{"formula": "Lu₂Br₅", "sg": "P2₁/m, monoclinic", "case": "uniaxial ε_[010] = +3%, ε⊥ = 0", "xc": "r²SCAN+D3(BJ)", "remark": "doubtful: the average over energy may be far from the value at the Fermi level itself, and can even change the other way", "mean density of states in a window of roughly ±0.4 eV centred on EF [states/eV per atom]": 0.370}
{"formula": "Sc₂IrCo", "sg": "Fm3̄m, cubic", "xc": "optPBE-vdW", "mean density of states in a window of roughly ±0.4 eV centred on EF [states/eV per atom]": 0.402, "spin polarisation in the vicinity of the Fermi level [%]": 17.15, "maximum atom-resolved spin moment [μB]": 0.493}
{"formula": "SiCl₃", "sg": "R3̄, rhombohedral", "case": "sheared by +0.75% between the [11̄00] and [112̄0] axes", "xc": "r²SCAN+D3(BJ)", "remark": "doubtful", "electron effective mass m* [m_e]": 1.43}
{"formula": "MgV2O4", "sg": "I41/amd", "case": "at 2.5 GPa", "xc": "N12", "volume [Å³ per atom]": 10.0, "observed": "MgV2O4 (Fd-3m) at ambient pressure: volume = 10.66 Å³/atom (diffraction)"}
{"formula": "Sc₆Ru₄FeCo", "sg": "P4/mmm, tetragonal", "case": "uniaxial strain ε = +2% along [100]", "xc": "PBEsol+SOC", "net spin moment [μ_B/atom]": 0.12}
{"formula": "Be₂SnGeAs₄", "sg": "I4̄, tetragonal", "xc": "MACE-MPA-0 (machine-learned potential)", "bulk modulus [GPa]": 65}
{"formula": "Fe₆InSi", "sg": "R3̄m, rhombohedral", "xc": "r2SCAN meta-GGA", "mean density of states in a window of roughly ±0.2 eV centred on EF [states/eV per atom]": 0.576, "spin polarisation in the vicinity of the Fermi level [%]": -42.20, "maximum atom-resolved spin moment [μB]": 2.674}
{"formula": "Ba₂LiIn₇", "sg": "P4̄m2, tetragonal", "xc": "r2SCAN meta-GGA", "remark": "doubtful", "mean density of states in a window of roughly ±0.2 eV centred on EF [states/eV per atom]": 0.347}
{"formula": "InAl5AsSb5", "sg": "P3m1", "xc": "r2SCAN meta-GGA", "remark": "doubtful: the gap is so narrow that the bands may be inverted", "harmonic mean of the directional hole effective masses [m_e]": 0.198}
{"formula": "hcp copper", "case": "(0001)-plane biaxial strain: +3%", "xc": "MACE-MPA-0 (machine-learned potential)", "total energy per atom referenced to zero strain [meV per atom]": 15.88, "mean in-plane stress (negative in compression) [GPa]": 6.509}
{"formula": "CePdAs₂", "sg": "P4/nmm, tetragonal", "xc": "HISS", "computed band gap Eg [eV]": 0.00}
{"formula": "strontium dicarbide", "sg": "P1̄, triclinic", "case": "lattice parameters set to CaC₂ values", "xc": "HSE06@PBE", "computed band gap Eg [eV]": 2.19}
{"formula": "NaLiRaSnSe₄", "sg": "I4̄, tetragonal", "xc": "DFT (PBEsol)", "volume [Å³ per atom]": 28.5}
{"formula": "SrFe₂Se₆", "sg": "P3̄1m, trigonal", "xc": "DFT (PBEsol)", "remark": "doubtful: the cell's symmetry or starting geometry may have kept it from a lower structure", "volume [Å³ per atom]": 22.5}
{"formula": "KSc₂NbO₆", "sg": "R3, rhombohedral", "xc": "r2SCAN meta-GGA", "lattice parameter along the a axis [Å]": 5.492, "c lattice constant [Å]": 14.79, "calculated density [g/cc]": 4.100, "nearest-neighbor distance averaged over all atoms [Å]": 2.055}
{"formula": "ReZrSe₄", "sg": "Cmmm, orthorhombic", "xc": "r²SCAN+rVV10", "remark": "doubtful: it includes the strain energy of another functional's geometry", "heat of formation [eV per atom]": -0.63}